Simulation summary

Formula & Space group & System & Method & Remark & Result & observed \\
\hline
NbW3S4Se4 & P3m1 & - & GGA-PBE & doubtful: it includes the strain energy of another functional's geometry & energy of formation -0.74 eV/atom & - \\
rock-salt strontium monoselenide & - & - & HSE06@PBE & - & calculated band gap 3.08 eV & band gap = 3.81 eV (single crystal, optical spectra) \\
rhombohedral NbMoN2 & R-3m, rhombohedral & - & rev-vdW-DF2 & - & density of states within about 0.2 eV of the Fermi level 0.683 states/eV per atom; mean Fermi velocity 5.299 10⁵ m/s & - \\
cubic MnAg2Sn & Fm-3m, cubic & - & SevenNet-l3i5 (machine-learned potential) & without LO-TO splitting & top optical phonon 125 cm-1 & - \\
TaAu7 & Im-3m & - & MACE-MPA-0 (machine-learned potential) & - & lowest optical phonon at the zone centre (negative if imaginary) -61.01 cm⁻¹ & - \\
cubic manganese aluminum & Pm-3m, cubic & cell parameters taken from MnRh & LDA & without LO-TO splitting & top optical phonon 313 cm-1 & - \\
orthorhombic MnFe2Pd4Ni5 & Pmm2, orthorhombic & - & LDA & - & density of states within about 0.4 eV of the Fermi level 0.992 states/eV per atom; spin polarisation near the Fermi level -32.80 %; largest spin moment on one atom 3.208 μB & - \\
orthorhombic GeSi2 & Imma, orthorhombic & at a pressure of 1.5 GPa & GGA-PBEsol & - & volume 20.6 Å³/atom & - \\
cubic boron monophosphide & - & under biaxial strain of +1.5% in the (001) plane & MACE-MPA-0 (machine-learned potential) & - & energy relative to the unstrained cell 3.206 meV/atom; mean in-plane stress, positive in tension 2.941 GPa & - \\
monoclinic Cu2ScAlO4 & P2/m, monoclinic & - & GGA-PBE & - & volume 11.7 Å³/atom & - \\
aluminium & - & - & SCAN & - & bulk modulus 79 GPa & bulk modulus = 75 GPa (adiabatic) \\
IrRhAl2 & P4/mmm & - & GGA-PBE & - & density of states within about 0.2 eV of the Fermi level 0.292 states/eV per atom; mean Fermi velocity 4.422 10⁵ m/s & - \\
phosphorus(III) iodide & - & 2D sheet & LDA & - & ionization energy 5.93 eV & - \\
triclinic ordered BeZn0.5Cd1.5Se3 & P1, triclinic & - & mBJ & - & calculated band gap 2.58 eV & - \\
HfTiRu2O8 & P2/m & -1.2% uniaxial strain along [100] & PET-OMAD-S (machine-learned potential) & - & volume 10.9 Å³/atom & - \\
trigonal CdPbSeTe & P3m1, trigonal & - & PET-OMat-S (machine-learned potential) & - & energy of formation -0.39 eV/atom & - \\